PBE run on RbFe2As2(101) surface [I4/mmm, No. 139], 3.6 Å thick film finished: density of states N(E) averaged over approximately EF ± 0.2 eV = 0.655 states/eV per atom, electron spin polarization in an energy window around EF = -72.83 %, maximum local spin moment = 2.284 μB
SCC-DFTB (tight binding) run on fcc Ag(111) surface, 7.2 Å thick film finished: density of states N(E) averaged over approximately EF ± 0.2 eV = 0.373 states/eV per atom
LDA run on Co [Fd-3m, No. 227] finished: density of states N(E) averaged over approximately EF ± 0.2 eV = 1.381 states/eV per atom, electron spin polarization in an energy window around EF = -69.73 %, maximum local spin moment = 1.753 μB; vs experiment: Co (P63/mmc): ordered moment = 1.71 μB (powder, for Co)
PBE run on Hf, thin (10-10)-oriented layer, thickness ≈ 11 Å finished: density of states N(E) averaged over approximately EF ± 0.2 eV = 1.259 states/eV per atom
PBE+D3(BJ) run on MoReSe4 [Cm, No. 8], 2D sheet, 3 monolayers finished: density of states N(E) averaged over approximately EF ± 0.2 eV = 0.413 states/eV per atom
LDA run on W2Ag [Fmmm], (001) surface, 13.9 Å film finished: density of states N(E) averaged over approximately EF ± 0.2 eV = 0.789 states/eV per atom
revPBE run on AlSb, thin (110)-oriented layer, thickness ≈ 8 Å finished: density of states N(E) averaged over approximately EF ± 0.2 eV = 0.400 states/eV per atom
PBEsol run on NaO2, thin (010)-oriented layer, thickness ≈ 8 Å finished: density of states N(E) averaged over approximately EF ± 0.2 eV = 1.156 states/eV per atom
PBEsol run on YPtZn(110) surface [I4mm, No. 107], 9.9 Å thick film finished: density of states N(E) averaged over approximately EF ± 0.2 eV = 0.454 states/eV per atom
PBE run on C40 NbSi2(0001) surface, 4.4 Å thick film finished: density of states N(E) averaged over approximately EF ± 0.2 eV = 0.624 states/eV per atom
AM05 run on HfZr(11-20) surface [P-6m2, No. 187], 9.5 Å thick film (remark: doubtful) finished: density of states N(E) averaged over approximately EF ± 0.2 eV = 0.868 states/eV per atom
PBEsol run on MgLiBi [F-43m, No. 216] finished: density of states N(E) averaged over approximately EF ± 0.2 eV = 0.247 states/eV per atom, average band velocity magnitude at EF = 6.543 10⁵ m/s
r2SCAN run on HgSn3(0001) surface [P63/mmc, No. 194], 5.5 Å thick film (remark: doubtful) finished: density of states N(E) averaged over approximately EF ± 0.2 eV = 0.497 states/eV per atom
PBEsol run on NaMnSb [P4/nmm, No. 129] (remark: not the ground state) finished: density of states N(E) averaged over approximately EF ± 0.2 eV = 0.656 states/eV per atom, electron spin polarization in an energy window around EF = -19.49 %, maximum local spin moment = 3.469 μB; vs experiment: ordered moment = 4.08 μB (PbFCl type, for Mn, extrapolated to 0 K)
LDA run on hcp Ge(0001) surface, 7.5 Å thick film (remark: doubtful) finished: density of states N(E) averaged over approximately EF ± 0.2 eV = 0.652 states/eV per atom
r²SCAN+rVV10 run on Hf2ZrC3 [P-3m1] finished: density of states N(E) averaged over approximately EF ± 0.2 eV = 0.122 states/eV per atom
r2SCAN run on Zr2Au [I4/mmm, No. 139] finished: density of states N(E) averaged over approximately EF ± 0.2 eV = 0.447 states/eV per atom, average band velocity magnitude at EF = 4.499 10⁵ m/s
PBEsol run on PdAuIn4Sb4(010) surface [C222, No. 21], 5.9 Å thick film (remark: doubtful) finished: density of states N(E) averaged over approximately EF ± 0.2 eV = 0.576 states/eV per atom
PW91 run on Ag2CuSn(100) surface [P21/m, No. 11], 14.6 Å thick film finished: density of states N(E) averaged over approximately EF ± 0.2 eV = 0.296 states/eV per atom
LDA run on Zr2CoP [P21/m] finished: density of states N(E) averaged over approximately EF ± 0.2 eV = 0.858 states/eV per atom
RPBE run on PtNiGe2 [Pmn21], (010) surface, 11.2 Å film finished: density of states N(E) averaged over approximately EF ± 0.2 eV = 0.371 states/eV per atom
vdW-DF-C09 run on NiCu [C2/m, No. 12] finished: density of states N(E) averaged over approximately EF ± 0.2 eV = 1.096 states/eV per atom, average band velocity magnitude at EF = 2.309 10⁵ m/s, maximum local spin moment = 0.044 μB
PBEsol run on Nb2C [P-3m1, No. 164] finished: density of states N(E) averaged over approximately EF ± 0.2 eV = 0.501 states/eV per atom, average band velocity magnitude at EF = 3.056 10⁵ m/s
WC run on hR3-CaSi2(11-20) surface, 7.6 Å thick film finished: density of states N(E) averaged over approximately EF ± 0.2 eV = 0.597 states/eV per atom